DFT-LDA gives PbTiN2 (No. 166) a density of states within about 0.2 eV of the Fermi level of 0.136 states/eV per atom.
r2SCAN meta-GGA predicts that HfRuSi (P-62m) has a density of states within about 0.2 eV of the Fermi level of 0.391 states/eV per atom.
PW91 predicts that Ta2HfSi6 (No. 21) has a density of states within about 0.2 eV of the Fermi level of 0.210 states/eV per atom.
revPBE predicts that Pd2GeSi (No. 26) (+1.8% shear strain between [001] and [100]) has a density of states within about 0.2 eV of the Fermi level of 0.283 states/eV per atom.
DFT (PBE) predicts that Zr2Rh4AlBi (No. 166) has a density of states within about 0.2 eV of the Fermi level of 0.405 states/eV per atom.
PW91 predicts that Fe6CoPt (P4/mmm) has a density of states within about 0.2 eV of the Fermi level of 0.635 states/eV per atom, a spin polarisation near the Fermi level of -35.90 % and a largest spin moment on one atom of 2.725 μB.
DFT (PBE) gives YCo4Ni (No. 187) (+4.5% shear strain between [11-20] and [0001]) a density of states within about 0.2 eV of the Fermi level of 1.360 states/eV per atom, a spin polarisation near the Fermi level of -74.63 %, a largest spin moment on one atom of 1.517 μB, an energy relative to the unstrained cell of 3.493 meV/atom and a shear stress of 1.927 GPa.
DFT (PBE) predicts that HfTi3NbN5 (No. 160) (-1% biaxial strain in the (0001) plane) has a density of states within about 0.2 eV of the Fermi level of 0.395 states/eV per atom, an energy relative to the unstrained cell of 3.250 meV/atom and a mean in-plane stress, positive in tension of -4.866 GPa.
LAK gives Ti2NbTa2C5 (R3m) (-3% uniaxial strain along [0001]) a density of states within about 0.2 eV of the Fermi level of 0.285 states/eV per atom.
DFT (PBE) gives TaSiC2 (No. 186) a density of states within about 0.2 eV of the Fermi level of 0.367 states/eV per atom.
LAK gives PtPd2IrSi4 (No. 6) a density of states within about 0.2 eV of the Fermi level of 0.206 states/eV per atom.
SCAN predicts that ZnTaO3 (No. 221) has a density of states within about 0.2 eV of the Fermi level of 0.348 states/eV per atom.
AM05 gives Ba (Im-3m) a density of states within about 0.2 eV of the Fermi level of 1.278 states/eV per atom and a mean Fermi velocity of 3.599 10⁵ m/s.
DFT (PBE) predicts that L12 Pd3Au (-2% biaxial strain in the (110) plane) has a density of states within about 0.2 eV of the Fermi level of 1.301 states/eV per atom, an energy relative to the unstrained cell of 9.070 meV/atom and a mean in-plane stress, positive in tension of -4.370 GPa.
r2SCAN meta-GGA gives TiCoNi2Al2 (No. 38) (+1.6% uniaxial strain along [010], other dimensions held) a density of states within about 0.2 eV of the Fermi level of 0.626 states/eV per atom, an energy relative to the unstrained cell of 2.834 meV/atom and a uniaxial stress, positive in tension of 4.825 GPa.
DFT-LDA predicts that Zr3Ag4Ge2 (No. 189) (-3% biaxial strain in the (0001) plane) has a density of states within about 0.2 eV of the Fermi level of 0.332 states/eV per atom, an energy relative to the unstrained cell of 14.30 meV/atom and a mean in-plane stress, positive in tension of -5.107 GPa.
DFT-LDA predicts that InAsAl2P4 (No. 156) (remark: doubtful) has a density of states within about 0.2 eV of the Fermi level of 0.162 states/eV per atom.
DFT (PBE) gives Ag2ZnPbS4 (I-42m) (-1.2% biaxial strain in the (100) plane) (remark: doubtful) a density of states within about 0.2 eV of the Fermi level of 0.256 states/eV per atom.
optB88-vdW gives delta-hafnium mononitride a density of states within about 0.2 eV of the Fermi level of 0.300 states/eV per atom, a mean Fermi velocity of 11.08 10⁵ m/s, a shear modulus (Hill average) of 155.6 GPa, a Young's modulus (Hill average) of 393.0 GPa, an elastic constant C11 of 606.2 GPa and an elastic constant C12 of 110.8 GPa. When it is measured, the shear modulus is 141 GPa (isotropic average), the Young's modulus is 498 GPa (rock salt, orientation average from single-crystal elastic constants), the C11 is 679 GPa (rock salt) and the C12 is 119 GPa (rock salt).
r2SCAN meta-GGA predicts that anti-CdI2-type Ti2O (P-3m1) has a density of states within about 0.2 eV of the Fermi level of 0.321 states/eV per atom and a mean Fermi velocity of 4.206 10⁵ m/s.
DFT (PBEsol) gives Sm2CuO4 (samarium copper oxide) (No. 139) (on the lattice of La2CuO4) a density of states within about 0.2 eV of the Fermi level of 1.864 states/eV per atom, a spin polarisation near the Fermi level of 95.12 % and a largest spin moment on one atom of 5.017 μB. In experiments on unstrained Sm2CuO4 (I4/mmm), the ordered moment is 0.37 μB (for Sm, roughly, by neutron diffraction).
rev-vdW-DF2 gives ReAsF (No. 187) (at 1 GPa) a density of states within about 0.2 eV of the Fermi level of 0.708 states/eV per atom.
rev-vdW-DF2 predicts that CdSiSe2 (No. 187) (on the lattice of CdSiS2) has a density of states within about 0.2 eV of the Fermi level of 0.311 states/eV per atom.
rSCAN predicts that TiTaN2 (No. 156) (+2.4% biaxial strain in the (0001) plane, other dimensions held) has a density of states within about 0.2 eV of the Fermi level of 0.676 states/eV per atom and a mean Fermi velocity of 2.848 10⁵ m/s.